Computed values

- PtAuMg₆ (P6̄m2, #187): PET-MAD-S 1.6 (machine-learned potential) bulk modulus K 66 GPa
- Be₂AlNi₃ (P3̄m1, #164): r2SCAN enthalpy of formation -0.48 eV atom⁻¹
- FeSb₂ (Pnnm, #58): PBEsol unit cell dimension a 5.775 Å, b-axis lattice constant 6.428 Å, cell parameter along the c axis 3.119 Å, density ρ 8.588 g/cc, average distance from each atom to its closest neighbor 2.525 Å, shortest interatomic distance 2.525 Å; vs measured: a = 5.82, b = 6.52, c = 3.19 Å (marcasite, single crystal, on the paper's own axes), density = 8.16 g/cm³ (loellingite, 298 K)
- C (Fmmm, #69), free-standing 2D crystal, 2 monolayers: rev-vdW-DF2 (remark: doubtful) work function 4.45 eV; vs measured: C (graphene, P63/mmc): work function = 4.34 eV (monolayer, film)
- GaS (P6₃mc, #186), free-standing 2D crystal, 3 monolayers: MS2 computed direct gap E_g,dir 2.539 eV; vs measured: bulk GaS (hexagonal layered, P63/mmc): smallest direct gap = 3.1 eV
- KNaPb₇ (P3m1, #156): PET-OMAD-S (machine-learned potential) (remark: doubtful: it relaxed to a cell whose proportions differ from the given one's by over 8%) average volume per atom 34.0 Å³/atom
- InGaSe₂ (P3̄m1, #164), free-standing 2D crystal, 3 monolayers: HSE06@PBE computed band gap 1.49 eV
- B1 LiCl, (110) surface plane, slab thickness = 8.9 Å: r2SCAN average distance from each atom to its closest neighbor 2.445 Å, film thickness (nucleus to nucleus) 7.258 Å, shortest interatomic distance 2.372 Å
- ScInN₂ (P2/m, #10), sulfur atom occupying a nitrogen lattice site (SN) (site 3 of 4), 1 in every 12 substituted: PBEsol computed largest spacing between adjacent energy levels near the Fermi level 1.389 eV, computed occupied-unoccupied gap 0.000 eV
- Li₂VAlO₄ (Pmmn, #59), neutral lithium-on-vanadium antisite defect (Li_V), periodic cell with 32 atoms: PBE net magnetic moment of the simulation cell (spin only) 4 μB, maximum site-projected spin moment 1.582 μB
- In₃NAsSb (Cm, #8): PBEsol average volume per atom 24.9 Å³/atom
- 2H-MoTe₂: rVV10 hole conductivity effective mass (directional harmonic mean) 1.416 m₀
- Cd₄Se₂STe (Pm, #6): Stillinger-Weber (force field) VRH shear modulus G 29.17 GPa, Hill Young's modulus E_H 73.67 GPa, highest zone-center phonon frequency of the computed cell 353.1 cm^-1, ΔE_mix vs. Pmm2 Cd₄Se₃Te and Pmm2 Cd₄S₃Te 2.250 meV per atom, Poisson's ratio (Voigt–Reuss–Hill average) 0.263, v_L (polycrystal) 4.020 km/s
- YCu, (110)-oriented film, ~7 Å thick: PBE work function 3.19 eV
- wurtzite AlN: HSE06@PBE computed band gap 5.54 eV; vs measured: band gap = 6.2 eV (2H, 300 K)
- Ga₃AlAs₄ (I222, #23), tin atom occupying an aluminum lattice site (SnAl), +0.5% (100) epitaxial strain, dopant fraction 1/4: PBEsol+D3 (remark: doubtful: it includes the strain energy of another functional's geometry) ΔE_sub 1.49 eV